Computed values

Task: estimate the rVV10 result for ordered GeS₀.₅SeTe₀.₅ [P3m1, #156] (constrained to the Pt₂SSe₂Te lattice) (remark: without LO-TO splitting).
Answer: top zone-centre optical mode 232 cm-1

Task: estimate the PBEsol result for germanium nitride [I-43d, #220] (remark: without LO-TO splitting).
Answer: top zone-centre optical mode 834 cm-1
Experimentally, Ge3N4 (Fd-3m) has a highest zone-centre phonon of 856 cm⁻¹ (powder, Raman spectroscopy).

Task: estimate the PET-MAD-S 1.6 (machine-learned potential) result for Na3BrF2 [P-3m1] (remark: without LO-TO splitting).
Answer: top zone-centre optical mode 304 cm-1

Task: estimate the PBEsol result for YAu5As [P4/mmm] (remark: without LO-TO splitting).
Answer: top zone-centre optical mode 178 cm-1

Task: estimate the PBEsol result for MgCs₂I₂Cl₂ [I4/mmm, #139] (under uniaxial strain of -1.5% in the [100] direction) (remark: without LO-TO splitting).
Answer: top zone-centre optical mode 219 cm-1

Q: What does PET-OMat-S (machine-learned potential) give for GaHg₂Y₃ [P4/mmm, #123] (remark: without LO-TO splitting)?
A: The top zone-centre optical mode is 146 cm-1.

Task: estimate the r²SCAN result for Pt₃ScLu₂Li₃Ge₃ [Imm2, #44] (remark: without LO-TO splitting).
Answer: top zone-centre optical mode 381 cm-1

Task: estimate the PBEsol result for Ca3Cd2P4 [C2/m] (remark: without LO-TO splitting).
Answer: top zone-centre optical mode 393 cm-1

Q: What does PET-OMAD-S (machine-learned potential) give for RhSi₂ [Fm-3m, #225] (remark: without LO-TO splitting)?
A: The top zone-centre optical mode is 296 cm-1.

Q: What does rVV10 give for gamma-indium monoselenide [R3m, #160] (under uniaxial strain of -3% in the [1-100] direction) (remark: without LO-TO splitting)?
A: The top zone-centre optical mode is 215 cm-1.
In experiments on unstrained InSe (gamma (layered), R3m), the highest zone-centre phonon is 227 cm⁻¹ (Raman).

Q: What does HSE06 give for In₂MgBaGe [Imm2, #44] (remark: without LO-TO splitting)?
A: The top zone-centre optical mode is 218 cm-1.

Task: estimate the PBEsol result for ZnBeSeTe [P3m1, #156] (remark: without LO-TO splitting).
Answer: top zone-centre optical mode 510 cm-1

Q: What does r²SCAN give for CsCl-type cesium iodide [Pm-3m, #221] (at 0.5 GPa) (remark: without LO-TO splitting)?
A: The top zone-centre optical mode is 64 cm-1.
When CsI (Pm-3m) at ambient pressure is measured, the highest zone-centre phonon is 63.71 cm⁻¹ (measured phonon dispersion).

Task: estimate the PBEsol result for ZnAgSH [R-3m, #166] (constrained to the NaZnSH lattice) (remark: without LO-TO splitting).
Answer: top zone-centre optical mode 1348 cm-1

Task: estimate the r2SCAN+D3(BJ)-ATM result for SrCsH₂F [P4/mmm, #123] (at 1.5 GPa) (remark: without LO-TO splitting).
Answer: top zone-centre optical mode 1176 cm-1

Task: estimate the PET-OMAD-S (machine-learned potential) result for L12 Ru₃Nb [Pm-3m, #221] (remark: without LO-TO splitting).
Answer: top zone-centre optical mode 215 cm-1

Task: estimate the PET-OMat-S (machine-learned potential) result for Hg₃Cd₃S₂Se₄ [P-3m1, #164] (remark: without LO-TO splitting).
Answer: top zone-centre optical mode 228 cm-1

Task: estimate the r²SCAN result for ordered In₀.₃₇₅Ga₀.₆₂₅As [R3m, #160] (remark: without LO-TO splitting).
Answer: top zone-centre optical mode 274 cm-1

Q: What does PET-MAD-S 1.6 (machine-learned potential) give for Al₄NPAs₂ [P-42m, #111] (-1% equibiaxial strain in (001)) (remark: without LO-TO splitting)?
A: The top zone-centre optical mode is 516 cm-1.

Q: What does PBEsol give for InB₃P₂Sb₂ [Cmm2, #35] (remark: without LO-TO splitting)?
A: The top zone-centre optical mode is 837 cm-1.

Q: What does r2SCAN+D3(BJ) give for Pt₂NbS₂Se₄ [P3m1, #156] (remark: without LO-TO splitting)?
A: The top zone-centre optical mode is 349 cm-1.

Q: What does PBEsol give for Mo2RhNi [Pmmm] (remark: without LO-TO splitting)?
A: The top zone-centre optical mode is 246 cm-1.

Task: estimate the PET-MAD-S 1.6 (machine-learned potential) result for Ru₃TiC₂N₂ [I4/mmm, #139] (remark: without LO-TO splitting).
Answer: top zone-centre optical mode 561 cm-1

Q: What does r2SCAN+D3(BJ) give for GaAlSSe₂ [R3m, #160] (remark: without LO-TO splitting)?
A: The top zone-centre optical mode is 417 cm-1.